{"compound": "TaNbGe", "space_group": "Pnma, no. 62", "system": "substitutional In on the Ge site, substitution level 1/8", "method": "HSE", "N(E) within ~0.4 eV of EF [states/eV per atom]": 0.290}
{"compound": "Nb2Mn3Rh", "space_group": "P6_3/mmc, no. 194", "system": "neutral Nb antisite on the Rh site, 36-site supercell, all Δμ = 0 relative to the elemental phases", "method": "MS-B86bl", "remark": "doubtful: it includes the strain energy of another functional's geometry", "E_form [eV]": 1.75}
{"compound": "MgHfBi", "system": "(100) thin film, ~11 Å slab cut parallel to {110} of the tetragonal parent structure, with Hg occupying the outermost Mg sites", "method": "HISS", "work function φ [eV]": 4.24}
{"compound": "(11-20) In3Te surface", "space_group": "R-3m, no. 166", "system": "6.2-Å-thick slab", "method": "HSE", "calculated band gap [eV]": 0.00}
{"compound": "TiCrP", "space_group": "P-62m", "method": "PET-OMat-S (machine-learned potential)", "isotropic shear modulus μ (Hill approximation) [GPa]": 136.8, "Young's modulus (Voigt–Reuss–Hill average) [GPa]": 332.5, "elastic stiffness coefficient c11 [GPa]": 389.8, "elastic stiffness coefficient c12 [GPa]": 118.9, "elastic stiffness coefficient c13 [GPa]": 104.1, "elastic stiffness coefficient c33 [GPa]": 326.6}
{"compound": "NaLiTi2Ir2Sn2", "space_group": "P-4m2", "method": "HSE", "average volume per atom [Å^3/atom]": 15.9}
{"compound": "(110) Ca2PdIn surface", "space_group": "P4/mmm, no. 123", "system": "7.4-Å-thick slab", "method": "LDA", "work function φ [eV]": 3.39}
{"compound": "pyrite-type PdSe2", "system": "substitutional Ga on the Pd site, substitution level 1/8", "method": "HSE", "N(E) within ~0.4 eV of EF [states/eV per atom]": 0.445}
{"compound": "Mg2RhIn3", "space_group": "Pmma, no. 51", "system": "neutral missing Mg atom (10-fold site), cell size N_atoms = 24", "method": "GGA-PBEsol", "N(E) within ~0.4 eV of EF [states/eV per atom]": 0.416}
{"compound": "beta-MgMoO4", "method": "HSEsol", "calculated width of the largest electronic gap close to EF [eV]": 5.366, "calculated energy gap between occupied and unoccupied states [eV]": 5.366, "measured": "optical gap 4.97 eV (the energy at which the edge's Urbach tails converge, from 100 to 500 K, by optical absorption, on a single crystal)"}
{"compound": "(101) MgZr4Cu surface", "space_group": "P4/mmm, no. 123", "system": "12.1-Å-thick slab", "method": "HSE", "work function φ [eV]": 3.18}
{"compound": "Zn2CdTe3", "space_group": "Cmc2_1, no. 36", "system": "neutral H interstitial, cell size N_atoms = 36", "method": "vdW-DF2", "remark": "doubtful", "M_tot per cell [μ_B]": 0.497, "maximum atom-resolved spin moment [μ_B]": 0.099}
{"compound": "Pd2B", "space_group": "Pnnm, no. 58", "system": "substitutional Al on the Pd site, substitution level 1/16", "method": "MS0", "N(E) within ~0.4 eV of EF [states/eV per atom]": 0.235}
{"compound": "(010) IrRh2In3 surface", "space_group": "Cmmm, no. 65", "system": "6.6-Å-thick slab", "method": "r2SCAN+SOC", "remark": "doubtful: it includes the strain energy of another functional's geometry", "γ_surf [J/m2]": 1.37}
{"compound": "(11-20) NaCuBrI surface", "space_group": "P3m1, no. 156", "system": "6.5-Å-thick slab", "method": "AM05", "γ_surf [J/m2]": 0.04}
{"compound": "PuPt2Si2", "space_group": "Cmme", "system": "Sb substituting for Si (4-fold site), 1 in 12", "method": "r²SCAN", "remark": "not the ground state", "substitution energy [eV]": 1.29}
{"compound": "Ba2AgGa4Ge3", "space_group": "C222, no. 21", "method": "SCAN+rVV10", "N(E) within ~0.4 eV of EF [states/eV per atom]": 0.342}
{"compound": "CrPd14Te", "space_group": "P4/mmm, no. 123", "system": "neutral Te antisite on the Pd site (site 3 of 5), cell size N_atoms = 32", "method": "rMS-RPBEl", "N(E) within ~0.4 eV of EF [states/eV per atom]": 1.070, "spin polarisation of the electronic states near the Fermi level [%]": 15.93, "maximum atom-resolved spin moment [μ_B]": 3.332}
{"compound": "Pt4Cu3", "space_group": "R3, no. 146", "system": "neutral missing Pt atom (site 2 of 2), cell size N_atoms = 28", "method": "r²SCAN", "mean radial shift ⟨Δr⟩ of the defect's first neighbours (negative if inward) [Å]": -0.049, "displacement d_max of the most displaced host atom [Å]": 0.090}
{"compound": "W2TiMoTe8", "space_group": "P-6m2, no. 187", "system": "neutral missing Te atom (site 4 of 4), cell size N_atoms = 36", "method": "r2SCAN+rVV10", "N(E) within ~0.4 eV of EF [states/eV per atom]": 0.132}
{"compound": "NiAgCu2", "space_group": "R3m", "system": "(11-20) surface, 3.9 Å film", "method": "GGA-PBEsol", "mean nearest-neighbor separation [Å]": 2.428, "slab thickness d between the centres of the outermost atoms [Å]": 3.005, "separation of the closest pair of atoms [Å]": 2.195}
{"compound": "(11-20) TaFeB4 surface", "space_group": "P6/mmm, no. 191", "system": "6.2-Å-thick slab", "method": "r2SCAN+rVV10", "remark": "doubtful: it includes the strain energy of another functional's geometry", "γ_surf [J/m2]": 2.76}
{"compound": "V2OF4", "space_group": "P-1, no. 2", "system": "neutral missing F atom (3-fold site), cell size N_atoms = 28", "method": "r²SCAN", "M_tot per cell [μ_B]": 17, "maximum atom-resolved spin moment [μ_B]": 1.735}
{"compound": "AgCl", "space_group": "R3m", "system": "neutral Cl vacancy (site 1 of 3), 24-atom cell", "method": "LDA", "calculated width of the largest electronic gap close to EF [eV]": 1.589, "calculated energy gap between occupied and unoccupied states [eV]": 0.000, "measured": "undoped AgCl (rock-salt, Fm-3m): band gap 3.2 eV (300 K, indirect)"}
{"compound": "(11-20) LaAg2Zn surface", "space_group": "R-3m, no. 166", "system": "4.6-Å-thick slab", "method": "optPBE-vdW", "work function φ [eV]": 3.84}
{"compound": "(100) InGa2As2Sb surface", "space_group": "I-4m2, no. 119", "system": "10.5-Å-thick slab", "method": "LDA", "ionization potential [eV]": 4.70}
{"compound": "In2Ga2P3As", "space_group": "Fmm2, no. 42", "system": "neutral As self-interstitial, cell size N_atoms = 32", "method": "r²SCAN", "displacement d_max of the most displaced host atom [Å]": 1.148}
{"compound": "Sc5SiTe5", "space_group": "C2/m, no. 12", "method": "rev-vdW-DF2", "remark": "doubtful: it includes the strain energy of another functional's geometry", "ΔEf [eV atom⁻¹]": -1.26}
{"compound": "Pt2Cu5Zn", "space_group": "Pbam", "system": "neutral Zn-on-Cu antisite (site 3 of 3), 32-atom cell, from the pure elements", "method": "r²SCAN", "E_form [eV]": -0.58}
{"compound": "Cs2HgBr", "space_group": "Cmcm, no. 63", "method": "PET-MAD-S 1.6 (machine-learned potential)", "remark": "without LO-TO splitting", "highest-frequency Γ mode without LO–TO splitting [cm^-1]": 86}
{"compound": "GdVO4", "space_group": "I41/amd", "method": "r2SCANh", "calculated width of the largest electronic gap close to EF [eV]": 4.222, "calculated energy gap between occupied and unoccupied states [eV]": 4.222, "maximum atom-resolved spin moment [μ_B]": 6.950}
{"compound": "CaCuBi", "space_group": "P6_3mc, no. 186", "method": "BEEF-vdW", "N(E) within ~0.2 eV of EF [states/eV per atom]": 0.067}